Simulation summary

## ZrNCl [P4/nmm], on the lattice of UNCl
HSE06 results
calculated smallest direct gap: 3.344 eV
experimental value: unstrained ZrNCl (R-3m): smallest direct gap 3.4 eV (at an unstated temperature, by optical absorption)

## Co₄Si [I4/m, no. 87], ferromagnetic configuration
WC results
net spin moment: 0.90 μB per atom

## K2LaYO4 [P2/m]
SevenNet-0+D3(BJ) (machine-learned potential) results
lowest optical phonon frequency at Γ (imaginary shown as negative): 88.15 cm^-1

## AgCuIn₂ [P6̄m2, no. 187]
PET-OMat-S (machine-learned potential) results
remark: without LO-TO splitting
highest optical phonon frequency at Γ: 174 cm^-1

## Al₄Pt₂Ti [R3̄m, no. 166], (112̄0) plane strained biaxially by +1.5%, remaining dimensions unchanged
r²SCAN results
net spin moment: 0.14 μB per atom

## C₁₂H₁₄Cl₄N₄O₂Pt [P1̄, no. 2], under an applied pressure of 3 GPa
rVV10 results
volume: 9.8 Å3/atom
experimental value: C12H14Cl4N4O2Pt (P-1) at ambient pressure: volume 11.39 Å³/atom (173 K, diffraction)

## CoPtTiZn [F4̄3m, no. 216]
PBEsol results
remark: not the ground state
ΔH_f: -0.57 eV atom⁻¹

## C₂O₄Sn [C2/c, no. 15]
vdW-DF-cx results
remark: doubtful
effective mass of electrons: 3.56 m0

## FeMg₂O₄ [Cmmm, no. 65], parallel spins
MS-B86bl results
DOS near E_F (about ±0.4 eV): 0.306 states/eV per atom
spin polarisation of the electronic states near the Fermi level: -100 %
largest single-site spin moment (m_max): 1.759 Bohr magnetons

## LaNiRhSn₂ [P4/nmm, no. 129], biaxially strained by -1.5% in the (001) plane
PBEsol results
remark: doubtful
DOS near E_F (about ±0.2 eV): 0.511 states/eV per atom

## Ba₂CuPt [R3m, no. 160]
HSE06 results
DOS near E_F (about ±0.2 eV): 0.729 states/eV per atom
mean carrier speed at the Fermi energy: 3.955 10⁵ m/s

## Nb2RuCu3 [P63/mmc]
PET-OMat-S (machine-learned potential) results
lowest optical phonon frequency at Γ (imaginary shown as negative): 72.59 cm^-1